DFT results

C3H8ON2 in Fdd2 was studied in r2SCAN, where its refractive index na (E ∥ a) equals 1.553, its refractive index for polarisation parallel to the b-axis equals 1.491 and its nc equals 1.557.
Within r2SCAN, Pb5Zr3Ti2O15 in Cmm2 is found to have a refractive index na (E ∥ a) of 2.421, a refractive index for polarisation parallel to the b-axis of 2.420 and a nc of 2.355. When PbZr0.6Ti0.4O3 (alloy, R3m) is measured, the refractive index is 2.45 (film, at 800 nm, ellipsometry).
Within r2SCAN and r2SCAN+rVV10, Rb2S3 in Cmc21 is found to have a refractive index na (E ∥ a) of 2.080, a refractive index for polarisation parallel to the b-axis of 1.771 and a nc of 1.873.
AuAl5Te8 in P-42m was studied in r2SCAN, where its no equals 2.815 and its nc equals 2.876.
Within r2SCAN, Zn5Te4S in Imm2 is found to have a refractive index na (E ∥ a) of 2.735, a refractive index for polarisation parallel to the b-axis of 2.742 and a nc of 2.726.
Within r2SCAN and r2SCAN+rVV10, GaSe2 in P1 is found to have a RI for light linearly polarised in the direction θ = 42° (from z), φ = 33° (from x) of 2.518, a RI for light linearly polarised in the direction θ = 78° (from z), φ = 137° (from x) of 2.715 and a RI for light linearly polarised in the direction θ = 50° (from z), φ = −123° (from x) of 3.463.
Au2In2Se3S in C2 was studied in r2SCAN and r2SCAN+rVV10, where its RI for light linearly polarised in the direction θ = 80° (from z), φ = 180° (from x) equals 2.781, its refractive index for polarisation parallel to the b-axis equals 2.809 and its RI for light linearly polarised in the direction θ = 10° (from z), φ = 0° (from x) equals 2.876.
MgSnAsP in I212121 was studied in r2SCAN, where its refractive index na (E ∥ a) equals 2.941, its refractive index for polarisation parallel to the b-axis equals 2.935 and its nc equals 3.041.
NbAg3Te2Se2 in Cmm2 was studied in r2SCAN, where its refractive index na (E ∥ a) equals 2.567, its refractive index for polarisation parallel to the b-axis equals 2.528 and its nc equals 2.491.
Within r2SCAN, Bi2TiO5 in Cmc21 is found to have a refractive index na (E ∥ a) of 2.263, a refractive index for polarisation parallel to the b-axis of 2.254 and a nc of 2.251.
CaAu2F12 in C2 was studied in r2SCAN and r2SCAN+rVV10, where its RI for light linearly polarised in the direction θ = 67° (from z), φ = 0° (from x) equals 1.615, its refractive index for polarisation parallel to the b-axis equals 1.619 and its RI for light linearly polarised in the direction θ = 23° (from z), φ = 180° (from x) equals 1.629.
Ga2Te5 in Cc was studied in r2SCAN, where its refractive index for polarisation parallel to the b-axis equals 3.160, its nc equals 3.374 and its refractive index na (E ∥ a) equals 4.210.
Sb3AsS6 in Cmc21 was studied in r2SCAN and r2SCAN+rVV10, where its refractive index na (E ∥ a) equals 2.896, its refractive index for polarisation parallel to the b-axis equals 2.902 and its nc equals 2.847.
Ba7Cl2F12 in P-6 was studied in r2SCAN, where its no equals 1.603 and its nc equals 1.606.
Within r2SCAN, HgMg2S3 in Fdd2 is found to have a refractive index na (E ∥ a) of 2.211, a refractive index for polarisation parallel to the b-axis of 2.198 and a nc of 2.204.
InS in R3m was studied in r2SCAN and r2SCAN+rVV10, where its no equals 2.541 and its nc equals 2.417.
Within r2SCAN and r2SCAN+rVV10, Sr2SnSeS3 in Ama2 is found to have a refractive index na (E ∥ a) of 2.209, a refractive index for polarisation parallel to the b-axis of 2.237 and a nc of 2.260.
Within r2SCAN, MoW3Se8 in P-6m2 is found to have a no of 3.848 and a nc of 2.536.
Within r2SCAN, ZnO in P3m1 is found to have a no of 2.109 and a nc of 2.114. In the lab, ZnO (zincite, P63mc) shows a refractive index of 2.008 (at 589 nm, in the basal plane) and a refractive index of 2 (at 656.3 nm, along c).
Within r2SCAN, ZnTiAs2O6 in Cm is found to have a RI for light linearly polarised in the direction θ = 10° (from z), φ = 180° (from x) of 1.931, a RI for light linearly polarised in the direction θ = 80° (from z), φ = 0° (from x) of 2.094 and a refractive index for polarisation parallel to the b-axis of 2.149.
Ba2MgSbAs in Cmc21 was studied in r2SCAN and r2SCAN+rVV10, where its refractive index na (E ∥ a) equals 2.952, its refractive index for polarisation parallel to the b-axis equals 2.861 and its nc equals 2.896.
Within r2SCAN, Al3LaSrO7 in Cmm2 is found to have a refractive index na (E ∥ a) of 1.743, a refractive index for polarisation parallel to the b-axis of 1.781 and a nc of 1.761.
Within r2SCAN and r2SCAN+rVV10, BaSrMgAs2 in Cmc21 is found to have a refractive index na (E ∥ a) of 2.833, a refractive index for polarisation parallel to the b-axis of 2.755 and a nc of 2.820.
Within r2SCAN and r2SCAN+rVV10, In2S3 in Cmc21 is found to have a refractive index na (E ∥ a) of 2.550, a refractive index for polarisation parallel to the b-axis of 2.318 and a nc of 2.615. When In2S3 (γ, P-3m1) is measured, the refractive index is 3.06 (300 K, As-doped) and the refractive index is 2.84 (300 K, Sb-doped).